First-principles data

Mo3Se5S, nanosheet, -0.75% in-plane biaxial strain / GFN1-xTB (tight binding) / energy relative to the unstrained cell: 1.092 meV/atom / mean in-plane stress, positive in tension: -0.738 N/m
BaPtSn (#187) / DFT-PBE / energy of formation: -0.77 eV per atom
ZnGeN2 (zinc germanium dinitride) (#160), P = 5 GPa / DFT-PBEsol (remark: doubtful) / shortest distance from N to its first shell of neighbours: 1.769 Å
CuBiF4 (#166) / DFT-r2SCAN / lattice constant a: 4.052 Å / lattice constant c: 17.78 Å / density: 6.868 g/cm³ / mean distance to the nearest neighbour: 2.295 Å
Ba2SnTiO6 (#123) / DFT-HSE06 / calculated band gap: 3.22 eV
SnGeO4, nanosheet / DFT-PBE / electron affinity: 5.60 eV
GeBiSbTe4 (#166), +2% [1-100] uniaxial strain / rVV10 / volume: 33.5 Å³ per atom
CdHgSSe (#156), -2% (0001) biaxial strain / PET-OMAD-S (machine-learned potential) / lowest optical phonon at the zone centre (negative if imaginary): 23.61 cm⁻¹
K2CuAs (#63), P = 3 GPa / DFT-PBE (remark: doubtful) / static permittivity: 10.5
HfZr2TiN4 (#25), +1% [100] uniaxial strain / PET-OMat-S (machine-learned potential) / energy relative to the unstrained cell: 1.422 meV/atom / uniaxial stress, positive in tension: 3.847 GPa
InP (indium monophosphide), -1.2% (001) biaxial strain / DFT (LDA) / hole mass (harmonic mean over directions): 0.088 m_e [measured: unstrained InP (F-43m): hole mass = 0.4 m_e (averaged)]
Ge2ZrTiO8 (#3), -0.75% (001) biaxial strain / DFT-r2SCAN / mean electron mass: 1.69 electron masses
Ti2PtZn (#123) / SCAN (remark: doubtful: it includes the strain energy of another functional's geometry) / energy of formation: -0.70 eV per atom
HfTiGe2Si2 (C2), +0.8% uniaxial strain along [001] / DFT-r2SCAN / longest distance from Ti to its first shell of neighbours: 3.350 Å / mean transverse strain: -0.148 %
SnHfSiO6 (#3), +2% [010] uniaxial strain / DFT-r2SCAN (remark: doubtful: it includes the strain energy of another functional's geometry) / energy relative to the unstrained cell: 1.015 meV/atom
Nb5TiN6 (#164) / r2SCAN+SOC (remark: doubtful: it includes the strain energy of another functional's geometry) / energy of formation: -1.25 eV per atom
Ni2AsBr (#156), P = 4 GPa / rVV10 / density of states at the Fermi level: 1.014 states/eV per atom / mean Fermi velocity: 2.001 10⁵ m/s / spin polarisation near the Fermi level: -32.32 % / largest spin moment on one atom: 0.595 μB
TiMo (#221) / WC / energy of formation: -0.05 eV per atom
CoB (Pnma), +2% uniaxial strain along [100] / DFT-PBEsol / volume: 7.6 Å³ per atom [measured: unstrained CoB (Pnma): volume = 7.86 Å³/atom (diffraction)]
K2Na2OCl2 (#139) / DFT-PBEsol / energy of formation: -1.51 eV per atom
TiSiO4 (P2), -3.6% uniaxial strain along [010] / DFT-r2SCAN / energy relative to the unstrained cell: 3.724 meV/atom / uniaxial stress, positive in tension: -1.992 GPa
Ca2PH (#187), P = 6 GPa / DFT-r2SCAN / hole mass (harmonic mean over directions): 1.130 m_e
KLaHf2O6 (P4/mmm) / MS2 / calculated smallest direct gap: 3.903 eV
InAlP2 (R3m), +1.2% uniaxial strain along [11-20] / GFN1-xTB (tight binding) / energy relative to the unstrained cell: 0.806 meV/atom / uniaxial stress, positive in tension: 0.914 GPa
TaNb3P4 (#25), +1.2% (010) biaxial strain / MACE-MPA-0 (machine-learned potential) / volume: 15.8 Å³ per atom
Ga3Al (#139), P = 16 GPa / DFT-PBE / change in volume: -16.80 %
TaSi2CGe2 (#156), -1.5% (0001) biaxial strain / DFT-PBE / density of states within about 0.4 eV of the Fermi level: 0.372 states/eV per atom / energy relative to the unstrained cell: 4.650 meV/atom / mean in-plane stress, positive in tension: -2.721 GPa
GaPO4 (I-4), +2.4% uniaxial strain along [110] / HSE06@PBE / calculated smallest direct gap: 6.985 eV [measured: unstrained GaPO4 (P3121): band gap = 7.1 eV]
TaNO (C2/m), +1% biaxial strain in the (001) plane / DFT-PBEsol / volume: 13.5 Å³ per atom [measured: unstrained TaNO (C2/m): volume = 13.51 Å³/atom (diffraction)]
Na4Ag4SeSTe2 (#107), +3.6% (001) biaxial strain / PET-OMat-S+D3(BJ) (machine-learned potential) / volume: 23.1 Å³ per atom
Ba2YNbO6 (barium yttrium niobate) (#225), -0.5% (111) biaxial strain / DFT-PBE / lattice constant a: 8.492 Å / density: 5.993 g/cm³ / mean distance to the nearest neighbour: 2.227 Å / shortest distance from Nb to its first shell of neighbours: 2.005 Å / longest distance from Nb to its first shell of neighbours: 2.005 Å / strain normal to the (111) plane: 0.427 % [measured: unstrained Ba2YNbO6 (Fm-3m): a = 8.436 Å, density = 6.11 g/cm³]
LiAuGa2 (Fm-3m), on the lattice of LiIrGa2 / DFT-PBEsol / mean distance to the nearest neighbour: 2.613 Å / mean distance from the Au site to its 8 nearest neighbours: 2.613 Å